trigonal NaAlSe<sub>2</sub> in P-3m1, trigonal by DFT (r2SCAN) -> ΔE<sub>f</sub> -1.17 eV atom⁻¹
tetragonal Ti<sub>2</sub>AuNiCu<sub>2</sub>In<sub>2</sub> in P-4m2, tetragonal by optPBE-vdW -> ΔE<sub>f</sub> -0.22 eV atom⁻¹
rhombohedral Be<sub>2</sub>Zn<sub>3</sub>S<sub>5</sub> in R3m, rhombohedral by hybrid DFT (HSE06) -> calculated energy band gap 3.88 eV
rock-salt HgO in Fm-3m, at 12 GPa by MACE-MPA-0 (machine-learned potential) -> average volume per atom 13.9 A^3/atom [lab value: HgO (Imm2) at ambient pressure: volume 16.13 Å³/atom (diffraction)]
orthorhombic Cu<sub>10</sub>Au<sub>2</sub>In<sub>3</sub>Bi in Pmmm, orthorhombic, lattice fixed to that of Pd<sub>10</sub>Au<sub>2</sub>In<sub>3</sub>Bi by DFT (r2SCAN) -> mean nearest-neighbor separation 2.795 Å, average distance from the Cu site to its 12 nearest neighbors 2.870 Å
orthorhombic BaCaMg<sub>4</sub>As<sub>4</sub> in Cmme, orthorhombic by DFT (PBEsol) (remark: doubtful: the gap is so narrow that the bands may be inverted) -> m<sub>h</sub>* (harmonic average over directions) 0.387 mₑ
Ta8In in I4/mmm by DFT (r2SCAN) -> average volume per atom 18.5 A^3/atom
monoclinic AuBiTe in C2/c, monoclinic by HISS -> calculated energy band gap 0.68 eV
tetragonal CaPt<sub>2</sub>GaPb in P4/nmm, tetragonal by MACE-MPA-0 (machine-learned potential) (remark: without LO-TO splitting) -> maximum zone-center phonon frequency (no LO-TO splitting) 182 cm-1
M'-yttrium tantalate in P2/c, monoclinic, shear strain of +2.4% between the [100] and [010] directions by BEEF-vdW -> strain energy 1.418 meV per atom, shear stress τ 1.483 GPa
monoclinic TaRu<sub>3</sub>O<sub>8</sub> in C2/m, monoclinic, 5 GPa by DFT (PBEsol) -> unit-cell edge length a 9.134 Å, cell parameter along the b axis 6.044 Å, cell length c 4.583 Å, ρ 8.037 g/cm³, mean nearest-neighbor separation 1.948 Å, average distance from the Ta site to its 6 nearest neighbors 1.979 Å
tetragonal W<sub>2</sub>CoNiAl<sub>4</sub> in P4mm, tetragonal by PET-OMat-S (machine-learned potential) (remark: without LO-TO splitting) -> maximum zone-center phonon frequency (no LO-TO splitting) 359 cm-1
tetragonal Cs<sub>2</sub>SnH<sub>5</sub>F in I4mm, tetragonal by SevenNet-0 (machine-learned potential) -> average volume per atom 20.0 A^3/atom
trigonal Al<sub>2</sub>B<sub>2</sub>N<sub>3</sub>As in P3m1, trigonal, lattice fixed to that of Ga<sub>2</sub>B<sub>2</sub>N<sub>3</sub>As by hybrid DFT (HSE06) -> calculated energy band gap 0.00 eV
monoclinic Cs<sub>4</sub>BiPO<sub>5</sub> in Cm, monoclinic by DFT (PBEsol) (remark: doubtful) -> m<sub>h</sub>* (harmonic average over directions) 2.936 mₑ
Ga2Al4P3Sb3 in Pmm2 by DFT (r2SCAN) -> ΔE<sub>f</sub> -0.38 eV atom⁻¹